Computed values

Task: estimate the DFT-r2SCAN result for Na6Sr18PbRu5O36 in P-3 (remark: the magnetic order is undecided).
Answer: largest atomic moment 1.51 μB, magnetisation 0.17 T and size of the spin polarisation at Fermi level 100 %

Q: What does the study of a defect in HSE06 (with r²SCAN's lattice and size correction) give for Th(Lu) in Lu₃TaO₇ in C222₁, orthorhombic?
A: The defect's donor level by HSE06, below the conduction-band bottom is 1.15 eV, the defect's acceptor level by HSE06, above the valence-band top is 3.97 eV and the defect's deepest level by HSE06, from the nearer band edge is 1.15 eV.

Q: What does r²SCANh give for ordered Cd₀.₈Zn₀.₂O in R3m, rhombohedral?
A: The net magnetic moment is 0.00 μB/atom.

Task: estimate the r²SCAN+rVV10 result for In₂GeTe in I4̄2d, tetragonal.
Answer: shear modulus 21 GPa and Young's modulus 54 GPa

Task: estimate the DFT-r2SCAN result for Al₇RuW₁₂O₄₈ in P1, triclinic.
Answer: bulk modulus 45 GPa

Q: What does DFT-PBEsol give for Ta₂Cr₃Si in P6₃/mmc, hexagonal?
A: The bulk modulus is 257 GPa.

Task: estimate the DFT-HSE06 result for Cu₂ZnSnTe₂Se₂ in P1, triclinic.
Answer: calculated band gap 0.73 eV

Task: estimate the DFT-r2SCAN result for cubic Laves phase LaIr₂.
Answer: net magnetic moment 0.00 μB/atom

Task: estimate the r²SCAN+rVV10 result for wurtzite-stannite Ag₂ZnGeS₄.
Answer: bulk modulus 67 GPa

Task: estimate the DFT-r2SCAN result for MnFeAl4 in Cmmm.
Answer: net magnetic moment 0.00 μB/atom

Q: What does the study of adsorption in HSE06+D4 (starting from r²SCAN's structures) give for InNbO₃(001) surface in C2/m, monoclinic?
A: The adsorption energy of H by HSE06+D4 is 0.57 eV.

Q: What does r²SCAN+rVV10 give for CaGeSe₂ in P4/mmm, tetragonal?
A: The volume is 24.0 Å³/atom.

Q: What does DFT-r2SCAN give for MgPtBi(100) surface in F4̄3m, cubic?
A: The work function is 4.38 eV.

Q: What does DFT-HSE06 give for CsLuHgTe₃ in Cmcm, orthorhombic?
A: The calculated band gap is 1.67 eV.

Q: What does DFT-r2SCAN give for Ni8Ir2Ge in C2/m?
A: The energy of the cheapest swap of two unlike atoms is 0.09 eV.

Q: What does r²SCAN+rVV10 give for CaMg₂Bi₂ in P3̄m1, trigonal?
A: The Debye mean of the sound speeds is 2.41 km/s, the highest sound speed in any direction is 3.81 km/s, the lowest sound speed in any direction is 2.02 km/s, the acoustic impedance of a polycrystal is 20.7 MRayl and the least lattice thermal conductivity at 300 K by Cahill's model is 0.45 W/(m K).

Q: What does G0W0 with the Wannier-Mott model (from r²SCAN) give for RbZn₄P₃ in P4/mmm, tetragonal?
A: The energy of the lowest direct exciton by G0W0 and the Bethe-Salpeter equation is 1.03 eV.

Q: What does HSE06+D3 give for YSb₁₅Br₄₈ in Cm, monoclinic?
A: The calculated band gap with spin-orbit coupling is 3.42 eV, the density is 4.76 g/cm³ and the energy above competing phases is 21 meV/atom.

Q: What does DFT-r2SCAN give for Ti2Pt in I4/mmm?
A: The volume is 15.9 Å³/atom.

Q: What does r²SCAN+rVV10 give for Ba₂AgO₂Cl₂ in I4/mmm, tetragonal?
A: The formation energy is -2.31 eV/atom.

Q: What does r²SCAN+D4 give for Ta₂PtTe₇ in C2/m, monoclinic?
A: The net magnetic moment is 0.00 μB/atom.

Q: What does DFT-r2SCAN give for Mg₂CrN₃ in Cmc2₁, orthorhombic (remark: the magnetic order is undecided)?
A: The largest atomic moment is 0.90 μB, the magnetisation is 0.17 T and the lead of parallel spins over the best other order is 4 meV per magnetic atom.

Task: estimate the DFT-r2SCAN result for neutral v(Sn) in Pd₇Sn₄ in P3₁21, trigonal (tin chemical potential at its upper limit).
Answer: formation energy 1.64 eV

Task: estimate the r²SCAN, with HSE06's ε∞ result for CaFeO2 in P-421m.
Answer: static dielectric constant 14.7

Task: estimate the r²SCAN+U+rVV10 result for Bi₂NiO₆ in P4₂/mnm, tetragonal.
Answer: bulk modulus 160 GPa

Task: estimate the r²SCAN+U result for orthorhombic bixbyite Mn₂O₃.
Answer: volume 10.6 Å³/atom
In the lab, it shows a volume of 10.44 Å³/atom (diffraction).

Task: estimate the r²SCANh result for Ag₈Ga₇SbSe₈S₈ in P1, triclinic.
Answer: volume 23.5 Å³/atom

Task: estimate the DFT-r2SCAN result for Ba₂NiScPO₃ in P4/nmm, tetragonal (without spin polarization).
Answer: density 5.51 g/cm³, cohesive energy 5.67 eV/atom and states at Fermi level 0.183 per eV per atom

Q: What does DFT-r2SCAN give for neutral v(O) in Ba₂Bi₂O₅ in P2₁/c, monoclinic?
A: The change of the net moment by a vacancy is 0.00 μB.

Task: estimate the DFT-HSE06 result for NaTlO₂ in R3̄m, rhombohedral.
Answer: calculated band gap 1.84 eV

Task: estimate the DFT-HSE06 result for Sr₂₄MgIr₇O₄₈ in P1̄, triclinic.
Answer: density 6.20 g/cm³ and energy above competing phases 53 meV/atom

Task: estimate the r²SCAN+rVV10 result for MgGa₂SnN₄ in Pc, monoclinic.
Answer: density 5.63 g/cm³ and cohesive energy 4.44 eV/atom